First-principles data

crystal, space group, system, theory, remark, result, experiment
As2CSc2Sr2, P-6m2, -, SevenNet-l3i5 (machine-learned potential), -, volume 25.0 Å^3/atom, -
B2 AuLu, Pm-3m, (111) in-plane biaxial strain of -1%, SCAN, -, DOS within ~0.2 eV of EF 0.424 states/eV per atom; mean carrier speed at the Fermi energy 8.324 10⁵ m/s; energy relative to the unstrained structure 3.121 meV atom⁻¹; half-trace of the in-plane stress tensor (compression negative) -2.013 GPa, -
Ge6Si5Zr, P3m1, -, SCAN, doubtful, DOS within ~0.4 eV of EF 0.158 states/eV per atom, -
Ag2CuSn, P3m1, -, DFT (LDA), -, volume 17.1 Å^3/atom, -
Mg3CdZn4O8, Pm, -, MACE-MPA-0+D3(BJ) (machine-learned potential), -, lowest Γ-point phonon frequency excluding acoustic modes (imaginary reported as negative) 57.04 cm-1, -
4H-silicon carbide, -, (10-10) in-plane biaxial strain of -1.5%, DFT (PBE), -, theoretical band gap 2.15 eV, "unstrained SiC (4H, P63mc): band gap 3.26 eV (indirect)"
sodium chromite (NaCrO2), C2/m, under 12 GPa, RPBE, -, largest local magnetic moment (spin contribution) 2.657 μ_B, -
4H-germanium, -, under 6 GPa, DFT (LDA), -, volume 20.6 Å^3/atom, "Ge (Fd-3m) at ambient pressure: volume 22.64 Å³/atom (298 K, diffraction)"
Al4CuPt, Cmmm, -, revPBE, -, DOS within ~0.2 eV of EF 0.330 states/eV per atom, -
CNTiV, R3m, -2% uniaxial strain parallel to [1-100], GFN1-xTB (tight binding), -, energy relative to the unstrained structure 3.038 meV atom⁻¹; applied uniaxial stress (σ > 0 for tension) -6.271 GPa, -
AlCuSe4Si, I-4, -, DFT (PBE), -, volume 23.3 Å^3/atom, -
HfTiGe2, R-3m, -, SCAN, -, volume 18.1 Å^3/atom, -
GeSb2SeTe3, -, 2D slab, DFT (PBEsol), doubtful, ionization potential (IP) 4.99 eV, -
HfCrN2, P-3m1, -, DFT (LDA), doubtful: it includes the strain energy of another functional's geometry, ΔEf -1.14 eV per atom, -
O6Pb2SnZr, P4/mmm, -, DFT (r2SCAN), -, ΔEf -2.11 eV per atom, -
AuNi2, Immm, -, MACE-MPA-0 (machine-learned potential), without LO-TO splitting, highest Γ-point phonon frequency 219 cm-1, -
zinc-blende hafnium monocarbide, F-43m, -1.2% uniaxial strain parallel to [111], rev-vdW-DF2, without LO-TO splitting, highest Γ-point phonon frequency 561 cm-1, -
delta′-dititanium nitride, -, -, DFT (LDA), -, volume 12.0 Å^3/atom, volume 12.58 Å³/atom (diffraction)
CsHf2InO6, P4/mmm, under 3 GPa, DFT (PBE), -, relative volume variation -1.954 %, -
molybdic oxide-II, P2_1/m, "uniaxial ε_[010] = +1.6%, ε⊥ = 0", r²SCAN+rVV10, -, energy relative to the unstrained structure 2.749 meV atom⁻¹; applied uniaxial stress (σ > 0 for tension) 4.421 GPa, -
Cu2InO4Sc, C2/m, "under biaxial strain of -2.25% in the (001) plane, other dimensions fixed", DFT (PBEsol), -, theoretical minimum vertical band gap 1.503 eV, -
Co3Pd, R-3m, -, PET-OMat-S (machine-learned potential), -, volume 12.2 Å^3/atom, -
GaInSeTe, -, 2D slab, rSCAN, doubtful, ionization potential (IP) 5.68 eV, -
HfS4Zr, -, 2D slab, DFT (LDA), -, theoretical band gap 1.01 eV, -